Computed values

1. orthorhombic tungsten phosphide WP2 (#36), -1% biaxial strain in the (100) plane: DFT (r2SCAN) (remark: without LO-TO splitting) highest zone-center phonon 560 cm-1 [lab value: unstrained WP2 (Cmc21): highest zone-centre phonon 550 cm⁻¹ (single crystal, Raman scattering)]
2. rhombohedral RaSrBiAsO6 (#146): DFT (PBEsol) (remark: without LO-TO splitting) highest zone-center phonon 653 cm-1
3. orthorhombic Hf4CN (#65): PET-OMAD-S (machine-learned potential) (remark: without LO-TO splitting) highest zone-center phonon 623 cm-1
4. monoclinic cesium rubidium gold bromide CsRb5Au2Br4 (#12), -1% biaxial strain in the (001) plane: DFT (r2SCAN) (remark: without LO-TO splitting) highest zone-center phonon 92 cm-1
5. monoclinic Cd3PBrI2 (#6): DFT (PBEsol) (remark: without LO-TO splitting) highest zone-center phonon 347 cm-1
6. orthorhombic molybdenum phosphide MoP2 (#36), -2% biaxial strain in the (100) plane: DFT (r2SCAN) (remark: without LO-TO splitting) highest zone-center phonon 565 cm-1
7. rhombohedral GeBi2Te4 (#166), -0.75% uniaxial strain along [1-100]: r2SCAN+rVV10 (remark: without LO-TO splitting) highest zone-center phonon 154 cm-1 [lab value: unstrained GeBi2Te4 (R-3m): highest zone-centre phonon 159.8 cm⁻¹ (single crystal, 4 K, Raman scattering)]
8. rhombohedral Sr2TeBr2 (#166), +0.75% uniaxial strain along [0001]: r2SCAN+D3(BJ) (remark: without LO-TO splitting) highest zone-center phonon 162 cm-1
9. rhombohedral CdCN2 (#166), +1.5% shear strain between [0001] and [11-20]: hybrid DFT (HSE06) (remark: without LO-TO splitting) highest zone-center phonon 2089 cm-1
10. orthorhombic PdNO2F6 (#65), at 1.5 GPa: rVV10 (remark: without LO-TO splitting) highest zone-center phonon 2312 cm-1
11. rhombohedral Pt-Sn-Pb compound Pt3Sn2Pb (#155): DFT (PBEsol) (remark: without LO-TO splitting) highest zone-center phonon 185 cm-1
12. orthorhombic silver rhodium tin sulfide AgRhSnS4 (#74): DFT (PBEsol) (remark: without LO-TO splitting) highest zone-center phonon 378 cm-1